According to PBEsol, V₂O₂S in I4₁md, no. 109 has a V/N of 14 A^3/atom. At the PBEsol level, ordered Ge₀.₂Si₀.₈ in R3m, no. 160 (biaxially strained by +0.75% in the (0001) plane) shows a V/N of 21 A^3/atom. At the PET-OMat-S (machine-learned potential) level, RhCo₁₁ in Pmm2, no. 25 (pressurized to 20 GPa) shows a V/N of 10 A^3/atom. At the PET-OMat-S (machine-learned potential) level, Hf₄BNS₂ in P-3m1, no. 164 shows a V/N of 15 A^3/atom. According to LDA, ordered YSc₂.₅Al₀.₅N₄ in C222, no. 21 has a V/N of 11 A^3/atom. At the PET-OMat-S (machine-learned potential) level, ordered Si₀.₅Ge₀.₅ in Imm2, no. 44 shows a V/N of 22 A^3/atom. At the PBEsol level, CaLa₂SnO₆ in R-3, no. 148 (pressurized to 3 GPa) shows a V/N of 14 A^3/atom. According to GFN1-xTB (tight binding), wurtzite CuCl (biaxially strained by -0.5% in the (0001) plane) has a V/N of 21 A^3/atom. In the lab, unstrained CuCl (P63mc) shows a volume of 21.25 Å³/atom (diffraction). At the MACE-MPA-0+D3(BJ) (machine-learned potential) level, ZnWO4 in F-43m shows a V/N of 27 A^3/atom. In the lab, ZnWO4 (P2/c) shows a volume of 11.07 Å³/atom (293 K, diffraction). At the PBE+D3(BJ) level, ZrPtSe₄ in P2/m, no. 10 shows a V/N of 22 A^3/atom. At the SevenNet-l3i5 (machine-learned potential) level, B₆N₅P in Cm, no. 8 shows a V/N of 7 A^3/atom. According to PBEsol, CuAlF₄ in Cmmm, no. 65 has a V/N of 12 A^3/atom. According to PET-OMAD-S (machine-learned potential), Li₂SbNbO₆ in R-3, no. 148 has a V/N of 11 A^3/atom. At the PBEsol level, Ga₅N₂As₃ in Imm2, no. 44 (pressurized to 3 GPa) shows a V/N of 17 A^3/atom. According to rSCAN, hexagonal MoP (biaxially strained by -1.2% in the (0001) plane) has a V/N of 14 A^3/atom. Measurements on unstrained MoP (P-6m2) find a volume of 14.35 Å³/atom (diffraction). According to RPBE, HfZr in Cmmm has a V/N of 23 A^3/atom. At the PBE level, L12 FePd₃ in Pm-3m, no. 221 (biaxially strained by +2.4% in the (110) plane) shows a V/N of 15 A^3/atom. At the PBEsol level, NaTiAs in P4/nmm, no. 129 shows a V/N of 21 A^3/atom. According to r2SCAN, Pd₂CuIn in P-6m2, no. 187 (pressurized to 4 GPa) has a V/N of 16 A^3/atom. At the PET-OMAD-S (machine-learned potential) level, cristobalite SiO₂ in P4₁2₁2, no. 92 (biaxially strained by +3% in the (110) plane) shows a V/N of 16 A^3/atom. Experiment gives unstrained SiO2 (P41212) a volume of 14.27 Å³/atom (296 K, diffraction). At the PBE+D3(BJ) level, ReMoS₂Te₂ in P3m1, no. 156 shows a V/N of 20 A^3/atom. At the MACE-MPA-0 (machine-learned potential) level, Y3GaAlN5 in Cm shows a V/N of 13 A^3/atom. According to PET-OMAD-S (machine-learned potential), cubic CdF₂ has a V/N of 13 A^3/atom. In the lab, it shows a volume of 13.03 Å³/atom (diffraction). At the PBE+U level, MgNi₂Mn₂O₈ in Cmce, no. 64 shows a V/N of 11 A^3/atom.